{"formula": "NbB4", "sg": "Immm, #71", "xc": "RPA@r2SCAN", "E_form [eV/atom]": -0.08}
{"formula": "MnAlSi", "sg": "I4/mmm, #139", "case": "lattice fixed to that of MnGaSi", "xc": "PET-OMat-S (machine-learned potential)", "remark": "without LO-TO splitting", "ω_max(Γ) [1/cm]": 446}
{"formula": "AuAgCl6", "sg": "R-3", "xc": "WC", "remark": "doubtful: the gap is so narrow that the bands may be crossed or inverted", "theoretical Eg [eV]": 0.02}
{"formula": "ordered Ba0.5Sr0.25Ca0.25Te", "sg": "Cmmm, #65", "xc": "r2SCAN+D3(BJ)", "remark": "doubtful", "average electron effective mass [m0]": 0.37}
{"formula": "Rb3NaAuICl2", "sg": "Pm, #6", "xc": "DSH+SOC", "theoretical lowest direct band-gap energy E_dir [eV]": 4.802}
{"formula": "ordered In0.25Al0.75N", "sg": "P3m1, #156", "case": "+3% axial strain in the [0001] direction", "xc": "HSE06", "theoretical Eg [eV]": 2.25}
{"formula": "Mg2Ni3Si", "sg": "R-3m", "xc": "PBEsol", "remark": "without LO-TO splitting", "ω_max(Γ) [1/cm]": 434}
{"formula": "AgAlTe2", "sg": "Pmn2_1, #31", "xc": "PBEsol", "bulk modulus K [GPa]": 45}
{"formula": "CaLaNi2Si4", "sg": "Amm2, #38", "case": "+3% (100) biaxial strain, out-of-plane dimension fixed", "xc": "SevenNet-l3i5 (machine-learned potential)", "remark": "without LO-TO splitting", "ω_max(Γ) [1/cm]": 357}
{"formula": "KAuSe2O8", "sg": "P-1, #2", "xc": "TASK", "theoretical lowest direct band-gap energy E_dir [eV]": 2.739}
{"formula": "Sr2CdBi2", "sg": "Cmc2_1, #36", "xc": "HSE12s", "theoretical lowest direct band-gap energy E_dir [eV]": 0.497}
{"formula": "MoSeTe", "sg": "R3m, #160", "xc": "HSE12", "theoretical lowest direct band-gap energy E_dir [eV]": 1.880}
{"formula": "Sc2O3", "sg": "R-3, #148", "case": "lattice fixed to that of In2O3", "xc": "DD-r2SCANH", "theoretical lowest direct band-gap energy E_dir [eV]": 6.691, "measured": "unstrained Sc2O3 (Ia-3): band gap = 6.3 eV"}
{"formula": "TiCu3", "sg": "P4/mmm, #123", "xc": "PBEsol", "C13 [GPa]": 140.3, "C33 [GPa]": 160.8, "C44 [GPa]": 69.64, "max. Γ phonon freq. (computed cell) [1/cm]": 238.8, "largest single-site spin moment (m_max) [Bohr magnetons]": 0.474, "polycrystalline Poisson's ratio ν (Hill average)": 0.393}
{"formula": "NbRhZn", "sg": "I4mm, #107", "xc": "OFR2", "mean atomic volume [Å³ per atom]": 14.9}
{"formula": "YTaO4", "sg": "I-4m2", "xc": "SCAN+rVV10", "mean atomic volume [Å³ per atom]": 14.6, "measured": "YTaO4 (P2/c): volume = 12.25 Å³/atom (diffraction)"}
{"formula": "CaScNi2Al4", "sg": "Amm2", "xc": "HSE06", "near-Fermi-level density of states (DOS, window half-width ≈ 0.2 eV) [states/eV per atom]": 0.393}
{"formula": "Ti2AgPdGa2", "sg": "P-6m2, #187", "xc": "r2SCAN", "bulk resistivity at room temperature [micro-ohm cm]": 39.5}
{"formula": "CaMgPCl", "sg": "R-3m, #166", "xc": "HSE06+D3", "crystallographic density Dx [g cm⁻³]": 2.279, "mean distance to the closest neighbouring atom [Å]": 2.648, "cell parameter a [Å]": 4.186, "c lattice constant [Å]": 37.69, "mean P-site bond distance (CN = 7) [Å]": 2.751}
{"formula": "ordered Ba0.5Sr0.5NiSi", "sg": "P4mm, #99", "case": "lattice fixed to that of BaCaNi2Si2", "xc": "HSE06", "theoretical Eg [eV]": 0.00}
{"formula": "HfSn3O8", "sg": "P-4m2, #115", "xc": "r2SCAN", "cell parameter a [Å]": 3.979, "c lattice constant [Å]": 10.41, "crystallographic density Dx [g cm⁻³]": 6.672, "mean distance to the closest neighbouring atom [Å]": 2.052, "shortest Hf–neighbor distance in the first coordination shell [Å]": 2.063, "first-shell Hf bond distance (max.) [Å]": 2.137}
{"formula": "Fe5Ga", "sg": "C2/m, #12", "case": "uniaxially strained by +2.4% along [010], zero transverse strain", "xc": "r2SCAN", "near-Fermi-level density of states (DOS, window half-width ≈ 0.2 eV) [states/eV per atom]": 0.508, "spin polarization near the Fermi level [%]": -26.15, "largest single-site spin moment (m_max) [Bohr magnetons]": 2.767, "ΔE vs. the undeformed cell [meV per atom]": 6.464, "σ_uniaxial (tensile > 0) [GPa]": 6.873}
{"formula": "FeInAl2", "sg": "I4/mmm, #139", "xc": "HSE06", "remark": "doubtful", "lowest optical-branch frequency at the BZ center (negative for an imaginary mode) [1/cm]": 107.7}
{"formula": "HfSSe", "sg": "P3m1", "xc": "rVV10", "remark": "without LO-TO splitting", "ω_max(Γ) [1/cm]": 308}
{"formula": "YHfCu2", "sg": "P4/mmm", "case": "on the lattice of YHfZn2", "xc": "r2SCAN+SOC", "theoretical Eg [eV]": 0.00}
{"formula": "Mg2Y2HgAu3", "sg": "I4mm", "xc": "PBEsol", "bulk modulus K [GPa]": 78}
{"formula": "Ti4Mo", "sg": "C2/m, #12", "xc": "LDA", "theoretical Eg [eV]": 0.00}
{"formula": "FrKCl2", "sg": "R-3m", "xc": "r2SCAN", "mean atomic volume [Å³ per atom]": 37.9}
{"formula": "VBiO5", "sg": "C2/c, #15", "case": "-0.75% (001) biaxial strain", "xc": "LDA", "mean atomic volume [Å³ per atom]": 15.1}
{"formula": "SrEuCu2As2", "sg": "P-3m1", "xc": "r2SCAN", "near-Fermi-level density of states (DOS, window half-width ≈ 0.2 eV) [states/eV per atom]": 0.548, "spin polarization near the Fermi level [%]": 97.12, "Hill-averaged shear modulus GH [GPa]": 46.61, "VRH-averaged elastic modulus E [GPa]": 113.4, "C11 [GPa]": 153.8, "C12 [GPa]": 36.98}
{"formula": "WP2", "sg": "Cmc2_1, #36", "xc": "PET-OMAD-S (machine-learned potential)", "remark": "without LO-TO splitting", "ω_max(Γ) [1/cm]": 520, "measured": "highest zone-centre phonon = 550 cm⁻¹ (single crystal, Raman scattering)"}
{"formula": "Cu2PtAl3", "sg": "Cmmm, #65", "xc": "PET-OMat-S (machine-learned potential)", "mean atomic volume [Å³ per atom]": 13.9}